DFT results

Task: estimate the RPBE against the same mixture result for La3Mg3Ni2Au (P-62m, No. 189) (compare: mixture).
Answer: RPBE energy relative to the mixture of competing phases 7 meV per atom

Experimentally, BiPO4 (P21/m) has a density of 6.323 g/cm³.
Task: estimate the r2SCAN meta-GGA result for BiPO4 (P21/m, No. 11).
Answer: calculated density 6.19 g/cm^3, energy relative to competing phases -90 meV per atom and cohesive energy per atom 4.93 eV per atom

Task: estimate the r2SCAN meta-GGA result for the NbPtAu(001) surface (P4/nmm, No. 129).
Answer: electron work function 4.95 eV

Q: What does r2SCAN meta-GGA give for the AcGaGe(110) surface (Imma, No. 74)?
A: The electron work function is 3.37 eV.

Task: estimate the VASP (PBEsol with hybrid band edges) result for Ge, doped with 10^20.25 cm⁻³ Ga, grown at 900 °C with 10^0 bar of hydrogen, annealed at 725 °C.
Answer: log10 p (cm^-3) 20.25 and acceptor ionisation energy 0.00817 eV

Task: estimate the r2SCAN meta-GGA result for Pd9B (Cm, No. 8).
Answer: calculated E_gap 0.00 eV

Q: What does Quantum ESPRESSO (B86bPBE-XDM) give for CH2Br2?
A: The lattice energy E_latt is 48.1 kJ mol⁻¹.

Q: What does HSE06 defect energies in mass-action equilibrium give for GaSe, doped with 10^17.3 cm⁻³ Cd and 10^19.5 cm⁻³ Te, grown at 750 °C with anion share 1?
A: The log10 p (cm^-3) is 15.97 and the log₁₀ of the concentration of compensating charges in cm⁻³ is 14.39.

Task: estimate the DFT (PBE) result for the B2 YIr(111) surface.
Answer: electron work function 3.49 eV

Q: What does r2SCAN+rVV10, against HSE06's band edges give for the H interstitial in Pb2PdBr6 (P21/c, No. 14)?
A: The donor transition level below the conduction band minimum is 0.71 eV, the acceptor level of interstitial hydrogen above the valence-band maximum is 1.69 eV and the distance of the deepest charge transition level from the closer band edge is 0.71 eV.

Q: What does r2SCAN meta-GGA give for TiNiCu (I4mm, No. 107)?
A: The formation energy per atom is -0.31 eV per atom.

Q: What does r2SCAN meta-GGA give for the LiSrPtSb(311) surface (F-43m, No. 216) (remark: perhaps lowered by a distortion)?
A: The surface formation energy is 0.18 J/m^2.

Task: estimate the r2SCAN+rVV10 result for Cs2PbB6O12 (P-3, No. 147).
Answer: magnetization M 0.00 μ_B/atom

Task: estimate the r2SCAN meta-GGA result for BaCuB2O5 (C2, No. 5).
Answer: calculated density 4.24 g/cm^3, energy relative to competing phases 15 meV per atom and cohesive energy per atom 6.02 eV per atom

Q: What does r2SCAN meta-GGA give for CaLaNi3 (Aem2)?
A: The formation energy per atom is -0.21 eV per atom.

Q: What does r2SCAN meta-GGA give for NiPtAl2 (Fm-3m, No. 225)?
A: The cell volume per atom is 13.2 Å^3/atom.

Task: estimate the DFT (PBE) result for the CaF2-type PtIn2(331) surface.
Answer: electron work function 4.20 eV

Task: estimate the DFT (PBEsol) result for Ti3B2C2 (R-3m).
Answer: calculated density 4.85 g/cm^3 and density of states at the Fermi level 0.11 per eV per atom

Q: What does r2SCAN meta-GGA give for Ca2CdF6 (Immm, No. 71)?
A: The formation energy per atom is -3.66 eV per atom.

Task: estimate the the study of doping limits (r2SCAN+rVV10, against HSE06's band edges) result for CuScS2 (P3m1).
Answer: p-type pinning energy relative to the VBM -0.03 eV and n-type pinning energy below the CBM 0.86 eV

Task: estimate the r2SCAN+rVV10 result for CsSrAl5Ge (P4/nmm).
Answer: formation energy per atom -0.26 eV per atom

As measured, MnCu4In (P63mc) has an ordered moment of 4.5 μB (for Mn, at 22 K, by neutron diffraction).
Task: estimate the r2SCAN meta-GGA result for MnCu4In (P63mc, No. 186).
Answer: largest atom-resolved magnetic moment 4.20 μB, magnetisation μ_0M 0.60 T, spin polarization ratio at the Fermi energy (absolute value) 34 % and lowest energy among non-FM spin configurations, referenced to FM 50 meV per magnetic atom

Task: estimate the r2SCAN meta-GGA result for the CsNaPd4P4(001) surface (P4/mmm, No. 123) (different surface termination).
Answer: surface formation energy 0.54 J/m^2

Q: What does DFT (PBE) give for LaThRu4 (P-3m1, No. 164)?
A: The magnetization M is 0.00 μ_B/atom.

Task: estimate the r2SCAN meta-GGA result for NiO2 (Pnnm).
Answer: magnetization M 0.00 μ_B/atom

Q: What does our DFT code (r2SCAN, Freysoldt) give for 90%-Al AlGaN with Si doping of 10^17.6/cm³ at a growth temperature of 1120 °C and a relative chemical potential Δμ(N) of −0.18 eV?
A: The base-10 logarithm of the conduction-band electron density in cm⁻³ is 16.46 and the donor chemical potential relative to saturation is 0.0744 eV.

Q: What does RPBE give for the B1 HfC(100) surface?
A: The E_ad of H using RPBE is -0.39 eV, the E_ad of N using RPBE is 0.19 eV and the RPBE adsorption energy difference E_ads(H) − E_ads(N) is -0.58 eV.

Task: estimate the r2SCAN+rVV10 result for TlScTe2 (P-3m1).
Answer: calculated density 6.64 g/cm^3, energy relative to competing phases 19 meV per atom, cohesive energy per atom 3.95 eV per atom and density of states at the Fermi level 0.06 per eV per atom

Task: estimate the r2SCAN meta-GGA result for ZnAl (P4/mmm).
Answer: magnetization M 0.00 μ_B/atom

As measured, CaMoO4 (I41/a) has a band gap of 4.5 eV (tetragonal scheelite, single crystal, optical absorption).
Q: What does r2SCAN+rVV10 give for powellite (CaMoO4)?
A: The calculated E_gap is 3.78 eV.

Q: What does r2SCAN+D4 give for the (0001) surface of CdI2-type GeI2 (P-3m1)?
A: The ionization potential is 6.02 eV.

Q: What does r2SCAN meta-GGA give for the YAlO3(10-14) surface (R-3c, No. 167)?
A: The ionization potential is 6.74 eV.